DFT results

At the optB88-vdW level, LaTaO4 (space group Pbca) (remark: doubtful: it includes the strain energy of another functional's geometry) shows a formation energy per atom of -3.55 eV per atom.

According to r²SCAN, Cr<sub>2</sub>W<sub>5</sub> (space group C2/m, monoclinic) (ε<sub>biax</sub> = -1.2% in the (010) plane) has a density of states within about 0.2 eV of the Fermi energy of 0.473 states/eV per atom, an E(ε) − E(0) of 8.087 meV per atom and an average in-plane normal stress (+ tensile, − compressive) of -7.300 GPa.

At the HSE12s level, trigonal HfWNbC3 (space group P3m1, No. 156) (in the TiWNbC3 lattice) shows a density of states within about 0.2 eV of the Fermi energy of 0.258 states/eV per atom.

At the DFT-LDA level, CsGeO (space group I4/mmm, tetragonal) shows a density of states within about 0.2 eV of the Fermi energy of 0.244 states/eV per atom.

At the GGA-PBEsol level, CdF<sub>6</sub>K<sub>2</sub>Zn (space group P4/mmm, tetragonal) (at a pressure of 3 GPa) shows a cell volume per atom of 14.6 Å3/atom.

At the HSE level, SiVZr (space group P-62m, hexagonal) (lattice parameters set to ZrTiSi values) shows a density of states within about 0.2 eV of the Fermi energy of 0.425 states/eV per atom, an electron spin polarization in an energy window around E<sub>F</sub> of -54.06 % and a highest spin magnetic moment among all atomic sites of 2.118 Bohr magnetons.

At the PET-OMAD-S+D3(BJ) (machine-learned potential) level, As<sub>2</sub>In<sub>3</sub>P (space group Imm2, orthorhombic) (ε<sub>biax</sub> = +0.8% in the (001) plane) shows a cell volume per atom of 26.6 Å3/atom.

According to r²SCAN, Na5AuAs2 (space group R-3m) has a formation energy per atom of -0.57 eV per atom.

According to HLE17, Cl<sub>6</sub>NaSbSr (space group P312, trigonal) (lattice parameters set to NaCaSbCl<sub>6</sub> values) (remark: doubtful) has a hole effective mass (harmonic mean over directions) of 1.715 m_0.

At the r²SCAN level, AsB (space group P4<sub>2</sub>/mnm, tetragonal) (lattice parameters set to BP values) shows an average electron effective mass of 0.32 m_0.

According to HSE, a sheet of CoCrS2Br2 has a magnetic moment of 0.50 μ_B/atom.

At the GGA-PBEsol level, Al<sub>4</sub>NiPt<sub>4</sub>Ru (space group Amm2, orthorhombic) shows a formation energy per atom of -0.58 eV per atom.

In the lab, Ta (P-421m) shows a volume of 18.44 Å³/atom (295 K, diffraction). At the OFR2 level, Ta (space group Fm-3m) shows a cell volume per atom of 18.3 Å3/atom.

When IrO2 (P42/mnm) is measured, the volume is 10.68 Å³/atom (diffraction). According to r²SCAN, IrO<sub>2</sub> (space group Pa-3, cubic) has a cell volume per atom of 9.7 Å3/atom.

According to r²SCAN, AsBZr<sub>2</sub> (space group Cmcm, orthorhombic) has a θ<sub>D</sub>^el of 469.9 K.

At the GGA-PBEsol level, W3NbAl2N2 (space group P3m1) (on the lattice of Ti3NbAl2N2) shows a spectral reflectance at 589 nm of 54.82 %, a n(589 nm) of 2.489, an extinction coefficient k at 589 nm of 3.141, a n(193 nm) of 2.119 and an extinction coefficient k at 193 nm of 2.431.

According to vdW-DF2, CoCr<sub>13</sub>Ir<sub>2</sub> (space group P4/mmm, tetragonal) (lattice parameters set to Fe<sub>13</sub>CoIr<sub>2</sub> values) (remark: doubtful) has a magnetic moment of 0.35 μ_B/atom.

At the DFT-LDA level, AlNaSiTe<sub>4</sub> (space group I-4, tetragonal) shows a hole effective mass (harmonic mean over directions) of 0.630 m_0.

According to r²SCAN+D3(BJ), LiLu<sub>2</sub>NbO<sub>6</sub> (space group P2<sub>1</sub>/c, monoclinic) (lattice parameters set to LiLa<sub>2</sub>NbO<sub>6</sub> values) has a calculated band-gap energy of 3.98 eV.

At the DSH level, C<sub>8</sub>H<sub>26</sub>Al<sub>2</sub>N<sub>4</sub> (space group P-1, triclinic) shows a calculated band-gap energy of 7.14 eV.

According to DFT-LDA, S<sub>7</sub>TaTeW<sub>3</sub> (space group P3m1, trigonal) has a density of states within about 0.4 eV of the Fermi energy of 0.208 states/eV per atom.

At the r²SCAN level, AgGa<sub>2</sub>Mg<sub>6</sub> (space group P-62m, hexagonal) shows a density of states within about 0.2 eV of the Fermi energy of 0.345 states/eV per atom.

At the r²SCAN level, CuInPdZr (space group F-43m, cubic) (lattice parameters set to TiPdCuIn values) shows a density of states within about 0.2 eV of the Fermi energy of 0.338 states/eV per atom, a mean Fermi speed of 4.982 10⁵ m/s, a G<sub>Hill</sub> of 59.04 GPa, a VRH Young's modulus of 161.7 GPa, an elastic tensor component C<sub>11</sub> of 241.3 GPa and an elastic tensor component C<sub>12</sub> of 188.8 GPa.

At the PET-OMat-S (machine-learned potential) level, Nb<sub>3</sub>Ni<sub>2</sub>Si<sub>4</sub>Ta (space group Cm, monoclinic) shows a cell volume per atom of 14.4 Å3/atom.

At the SevenNet-l3i5 (machine-learned potential) level, Co<sub>3</sub>Ir<sub>3</sub>W<sub>2</sub> (space group P-6m2, hexagonal) shows a formation energy per atom of -0.17 eV per atom.

At the SevenNet-0 (machine-learned potential) level, AgCuHgSnTe<sub>4</sub> (space group I-4, tetragonal) (+3% strain along [100], no Poisson relaxation) shows an E(ε) − E(0) of 4.429 meV per atom and a longitudinal stress in uniaxial tension (+) or compression (−) of 1.406 GPa.

According to vdW-DF2, Hf<sub>2</sub>S<sub>8</sub>TaZr (space group P3m1, trigonal) has a density of states within about 0.4 eV of the Fermi energy of 0.282 states/eV per atom.

Measurements on HgNa (Cmcm) at ambient pressure find a volume of 25.26 Å³/atom (diffraction). At the DFT-LDA level, HgNa (space group Pmma, orthorhombic) (at 4 GPa, starting from the Pmma phase) shows a cell volume per atom of 19.9 Å3/atom.

According to PET-MAD-S 1.6+D3(BJ) (machine-learned potential), S<sub>8</sub>Ti<sub>3</sub>Zr (space group C2/m, monoclinic) has a cell volume per atom of 20.5 Å3/atom.

According to r²SCAN+rVV10, C<sub>10</sub>H<sub>6</sub>Se<sub>2</sub> (space group P-1, triclinic) (at a pressure of 1 GPa) has a hole effective mass (harmonic mean over directions) of 1.692 m_0.

According to r²SCAN, HoSe (space group I4/mmm, tetragonal) has a density of states within about 0.4 eV of the Fermi energy of 1.609 states/eV per atom and a highest spin magnetic moment among all atomic sites of 3.570 Bohr magnetons.

According to HISS, Pd<sub>4</sub>RuTa (space group F-43m, cubic) has a cell volume per atom of 15.6 Å3/atom.